Calculated properties

[DD-r2SCANH with spin-orbit coupling] GeS [P213]: calculated band gap = 2.63 eV; vs experiment: GeS (B16, Pnma): band gap = 1.77 eV
[DFT-HSE06] hexagonal sodium sulphide [P-62m, hexagonal]: calculated band gap = 2.98 eV
[DFT-r2SCAN] trigonal NaCdSb₃O₆ [P3, trigonal]: calculated band gap = 2.05 eV
[DFT-r2SCAN] monoclinic thallium(I) tungstate [C2/m, monoclinic]: calculated band gap = 3.51 eV
[DFT-r2SCAN] orthorhombic BaY₂ZnO₅ (barium yttrium zinc oxide) [Pnma, orthorhombic]: calculated band gap = 3.67 eV
[DFT-HSE06] trigonal Sr₆N₃Br₂F [P-3m1, trigonal]: calculated band gap = 2.69 eV
[DFT-HSE06] rhombohedral chromium carbodiimide [R-3c, rhombohedral]: calculated band gap = 3.00 eV
[DFT-HSE06] orthorhombic germanium monotelluride [Pmc2₁, orthorhombic]: calculated band gap = 0.65 eV; vs experiment: GeTe (R3m): optical gap = 0.5 eV
[DFT-r2SCAN] trigonal RbLiHg₂Sb₂ (rubidium lithium mercury antimonide) [P-3m1, trigonal]: calculated band gap = 0.00 eV
[DFT-HSE06] orthorhombic metaboric acid [P2₁2₁2₁, orthorhombic]: calculated band gap = 9.12 eV
[r2SCAN+rVV10] BiZnSeBr3 [P3m1]: calculated band gap = 2.06 eV
[DFT-HSE06] hexagonal sodium antimonide: calculated band gap = 1.04 eV; vs experiment: band gap = 1.1 eV (hexagonal, Na3As type, n-type)
[r2SCAN+rVV10] orthorhombic silver zinc tin sulfide [Pna2₁, orthorhombic]: calculated band gap = 1.00 eV
[r2SCAN+rVV10] rhombohedral Lu₄ReTe₂ (lutetium rhenium telluride) [R-3m, rhombohedral]: calculated band gap = 0.00 eV
[DFT-HSE06] trigonal Lu₃Al₅C₆ (lutetium aluminum carbide) [P31m, trigonal]: calculated band gap = 1.23 eV
[DFT-HSE06] orthorhombic Cs₂Hg₃Se₄ (cesium mercury selenide) [C222, orthorhombic]: calculated band gap = 1.22 eV; vs experiment: Cs2Hg3Se4 (Ibam): band gap = 2.6 eV
[r2SCAN+rVV10] monoclinic KP₇ (potassium phosphide) [P2₁/m, monoclinic]: calculated band gap = 1.63 eV
[GW (G0W0@r2SCAN)] KLa3O2N2 [Cm]: calculated band gap = 2.17 eV
[DFT-HSE06] SbOF [P21/m]: calculated band gap = 4.34 eV
[DFT-HSE06] SrGeSe2 [Cc]: calculated band gap = 2.09 eV
[DFT-r2SCAN] trigonal dititanium carbide [R-3m, rhombohedral]: calculated band gap = 0.00 eV
[DFT-HSE06] Na3HS [Pm-3m]: calculated band gap = 4.28 eV
[an optimally tuned hybrid with spin-orbit coupling] Cs2Br3Cl3 [P21/m]: calculated band gap = 5.16 eV
[optB86b-vdW] TiOF2 [P4/mmm]: calculated band gap = 2.18 eV; vs experiment: TiOF2 (cubic, Pm-3m): band gap = 2.97 eV (powder, UV-Vis diffuse reflectance)
[DFT-HSE06] rhombohedral K₂Pd₃Te₄ (potassium palladium telluride) [R-3m, rhombohedral]: calculated band gap = 0.80 eV
[DFT-HSE06] monoclinic RuAsSe [P2₁/c, monoclinic]: calculated band gap = 1.24 eV
[DFT-HSE06] PSBr [Pbcm]: calculated band gap = 2.99 eV
[DFT-HSE06] Ba3Ga2TiO8 [Pc]: calculated band gap = 3.81 eV
[DFT-HSE06] orthorhombic NaBa₃SnSb (sodium barium tin antimonide) [Pmn2₁, orthorhombic]: calculated band gap = 0.52 eV
[DFT-HSE06] BaGe3Te4 [R-3m]: calculated band gap = 1.24 eV
[DFT-r2SCAN] LuCrB4 [Pbam]: calculated band gap = 0.00 eV
[DFT-HSE06] I-copper tungsten selenide: calculated band gap = 1.96 eV